Computed values

| Crystal | Space group | System | Theory | Remark | Result | experiment |
|---|---|---|---|---|---|---|
| NbZrSnS$_{6}$ | P3m1 | - | GGA-PBEsol | - | computed bandgap energy 0.00 eV | - |
| CaMnSn | P4/nmm | - | PET-OMat-S (machine-learned potential) | not the ground state | formation energy per atom -0.28 eV atom⁻¹ | - |
| Li$_{4}$NH | I4$_{1}$/a | biaxially strained by +2% in the (100) plane | revPBE+D3(BJ) | - | hole eff. mass (directional harmonic avg.) 2.387 m_e | - |
| CdHg$_{2}$SeTe$_{2}$ | P3m1 | - | B3LYP | - | computed min. direct gap 0.514 eV | - |
| Si2CGe | Pmm2 | +4.5% shear strain between [100] and [001] | GGA-PBE | - | average nearest-neighbor distance ⟨d$_{NN}$⟩ 2.087 Å; distance from carbon to the closest atom in its first coordination shell 1.973 Å; distance from carbon to the furthest atom in its first coordination sphere 2.107 Å | - |
| InP | - | -2% uniaxial deformation along [111] | r2SCAN+rVV10 | - | m$_{e}$* 0.08 m_e | unstrained InP (F-43m): electron mass 0.079 m_e (band edge) |
| ordered Hf$_{1.5}$Ti$_{0.5}$NbN$_{3}$ | P-3m1 | - | WC | - | D(E) averaged from about 0.4 eV below to about 0.4 eV above E$_{F}$ 0.367 states/eV per atom | - |
| Cd | R-3m | - | PW91 | doubtful | mean magnitude of the group velocity on the Fermi surface 13.86 10⁵ m/s | - |
| 4H-Ge | P6$_{3}$/mmc | - | Tersoff (force field) | without LO-TO splitting | highest Γ-point phonon frequency 330 cm⁻¹ | Ge (Fd-3m): highest zone-centre phonon 301 cm⁻¹ (Raman spectroscopy) |
| ordered Hf$_{0.5}$Ti$_{0.5}$NbO$_{4}$ | Cmm2 | +3% uniaxial deformation along [001] | DFT-LDA | doubtful | D(E) averaged from about 0.4 eV below to about 0.4 eV above E$_{F}$ 0.573 states/eV per atom | - |
| SbInSeTe$_{2}$ | - | free-standing 2D crystal | GGA-PBEsol | doubtful | conduction band minimum below the vacuum level 4.32 eV | - |
| Mn2FeCo | P4mm | - | GGA-PBE | - | V/N 11.4 A^3/atom | - |
| Sc$_{2}$InAl$_{3}$Mg$_{3}$O$_{12}$ | Cm | (001) plane strained biaxially by +1.5%, remaining dimensions unchanged | r2SCAN meta-GGA | - | strain energy 5.704 meV atom⁻¹; mean in-plane stress (negative in compression) 5.832 GPa | - |
| ordered Sc$_{0.5}$Al$_{0.5}$N | R-3m | - | DFT-LDA | doubtful: it includes the strain energy of another functional's geometry | formation energy per atom -1.95 eV atom⁻¹ | - |
| VCuI$_{2}$F | C2/m | - | GGA-PBEsol | - | maximum site-projected spin moment 1.911 μB | - |
| CoIrRu2CuAl5 | Pm | - | revTPSS | - | D(E) averaged from about 0.2 eV below to about 0.2 eV above E$_{F}$ 0.286 states/eV per atom; spin polarization near the Fermi level 0.94 %; maximum site-projected spin moment 0.372 μB | - |
| ordered MgS$_{0.5}$Se$_{0.5}$ | P-4m2 | -1% uniaxial deformation along [110] | vdW-DF2 | - | V/N 26.1 A^3/atom | - |
| Au$_{4}$VO$_{4}$ | I-42m | +2% uniaxial deformation along [001] | MACE-MPA-0 (machine-learned potential) | - | strain energy 1.183 meV atom⁻¹; uniaxial tensile stress (negative in compression) 1.185 GPa | - |
| PdAu | R-3m | +2.25% biaxial strain in the (10-10) plane | GGA-PBE | - | V/N 16.9 A^3/atom | - |
| NbZr$_{2}$CN$_{2}$ | Immm | - | GGA-PBEsol | - | D(E) averaged from about 0.2 eV below to about 0.2 eV above E$_{F}$ 0.346 states/eV per atom | - |
| ordered LiTa$_{0.5}$Nb$_{0.5}$O$_{3}$ | R3 | uniaxial [0001] strain of -3%, laterally clamped | GGA-PBEsol | doubtful | hole eff. mass (directional harmonic avg.) 2.857 m_e | - |
| wurtzite MgS | P63mc | - | GGA-PBE | - | computed min. direct gap 3.382 eV | - |
| Au | - | - | PBE+D3 | - | D(E) averaged from about 0.2 eV below to about 0.2 eV above E$_{F}$ 0.283 states/eV per atom; mean magnitude of the group velocity on the Fermi surface 13.46 10⁵ m/s; isotropic shear modulus μ (Hill approximation) 17.55 GPa; Young's modulus E in the Hill approximation 50.71 GPa; C11 163.4 GPa; C12 148.7 GPa | shear modulus 27 GPa (fcc), Young's modulus 79 GPa (fcc), C11 192.9 GPa (fcc, single crystal, 298 K, adiabatic), C12 162.8 GPa (A1, single crystal, 298 K, adiabatic) |
| CuCo2CrO4 | C2/m | - | PET-OMat-S (machine-learned potential) | - | V/N 10.5 A^3/atom | - |
| Ta$_{3}$Ga$_{2}$ | P4/mbm | - | GGA-PBE | - | density 13.53 g/cm3; average nearest-neighbor distance ⟨d$_{NN}$⟩ 2.577 Å; lattice constant a 6.904 Å; length of lattice vector c 3.515 Å; average first-shell bond length around the Ta site 2.708 Å | - |
| HfNbO₄ | I4₁/amd | under biaxial strain of +0.75% in the (100) plane | GGA-PBE | doubtful: the average over energy may be far from the value at the Fermi level itself, and can even change the other way | D(E) averaged from about 0.4 eV below to about 0.4 eV above E$_{F}$ 0.623 states/eV per atom | - |
| Ir4Ni4Ge3Si5 | Pm | +1.8% shear strain between [100] and [001] | GGA-PBE | - | D(E) averaged from about 0.4 eV below to about 0.4 eV above E$_{F}$ 0.338 states/eV per atom | - |
| NaCl-type CsBr | - | biaxially strained by -1.5% in the (001) plane | HSE06 hybrid DFT | - | computed bandgap energy 5.46 eV | unstrained CsBr (Pm-3m): band gap 7.3 eV |
| Fe$_{4}$Ni | R-3m | - | GGA-PBE | - | formation energy per atom 0.03 eV atom⁻¹ | - |
| Pt$_{5}$InP | P4/mmm | (110) plane strained biaxially by +1%, remaining dimensions unchanged | GGA-PBE | - | D(E) averaged from about 0.2 eV below to about 0.2 eV above E$_{F}$ 0.206 states/eV per atom; strain energy 4.591 meV atom⁻¹; mean in-plane stress (negative in compression) 4.459 GPa | - |
| TiGe2O6 | C222 | - | GGA-PBE | - | formation energy per atom -2.07 eV atom⁻¹ | - |
| La$_{2}$TiGaO$_{6}$ | R-3 | - | GGA-PBEsol | - | density 6.845 g/cm3; average nearest-neighbor distance ⟨d$_{NN}$⟩ 2.067 Å; lattice constant a 5.608 Å; length of lattice vector c 13.13 Å; average Ga-site bond length (6 nearest neighbors) 1.978 Å | - |